Computed values

HSE06 predicts that V2Al in Cmcm (at 6 GPa) (remark: without LO-TO splitting) has a highest Γ-point phonon frequency of 410 1/cm.
PBEsol gives Ti4Zr in I4/m (remark: without LO-TO splitting) a highest Γ-point phonon frequency of 229 1/cm.
MACE-MPA-0 (machine-learned potential) predicts that L12 InPt3 (remark: without LO-TO splitting) has a highest Γ-point phonon frequency of 162 1/cm.
PET-OMat-S (machine-learned potential) gives Cd6S4SeTe in P3m1 (remark: without LO-TO splitting) a highest Γ-point phonon frequency of 275 1/cm.
r2SCAN gives Cl6LiRbSn in P312 (remark: without LO-TO splitting) a highest Γ-point phonon frequency of 320 1/cm.
LDA predicts that LiScSn2O6 in R3 (remark: without LO-TO splitting) has a highest Γ-point phonon frequency of 666 1/cm.
PET-OMAD-S (machine-learned potential) gives CuRhSi2Y in I-4m2 (remark: without LO-TO splitting) a highest Γ-point phonon frequency of 424 1/cm.
r2SCAN gives BaFMnP in P4/nmm (remark: without LO-TO splitting) a highest Γ-point phonon frequency of 295 1/cm.
PBEsol gives Se4SrY2 in Fd-3m (remark: without LO-TO splitting) a highest Γ-point phonon frequency of 215 1/cm.
PBEsol gives BaCu2LaSn2 in P-3m1 (remark: without LO-TO splitting) a highest Γ-point phonon frequency of 165 1/cm.
r²SCAN+D3(BJ) predicts that 2H-S2Sn ((0001) plane strained biaxially by -4.5%) (remark: without LO-TO splitting) has a highest Γ-point phonon frequency of 381 1/cm. Experimentally, unstrained S2Sn (P-3m1) has a highest zone-centre phonon of 339 cm⁻¹ (single crystal, room-temperature far-infrared reflectivity).
r2SCAN predicts that As6C6Mn2Ru in P-31m (remark: without LO-TO splitting) has a highest Γ-point phonon frequency of 1131 1/cm.
HSE06 predicts that WAlO4 in Cmmm (remark: without LO-TO splitting) has a highest Γ-point phonon frequency of 904 1/cm.
PET-MAD-S 1.6 (machine-learned potential) gives Ba2CuZn in P4/mmm (remark: without LO-TO splitting) a highest Γ-point phonon frequency of 104 1/cm.
MACE-MPA-0 (machine-learned potential) gives GdSSn in P4/nmm (remark: without LO-TO splitting) a highest Γ-point phonon frequency of 308 1/cm.
PET-OMAD-S (machine-learned potential) gives Al7Nb in P2/m (remark: without LO-TO splitting) a highest Γ-point phonon frequency of 346 1/cm.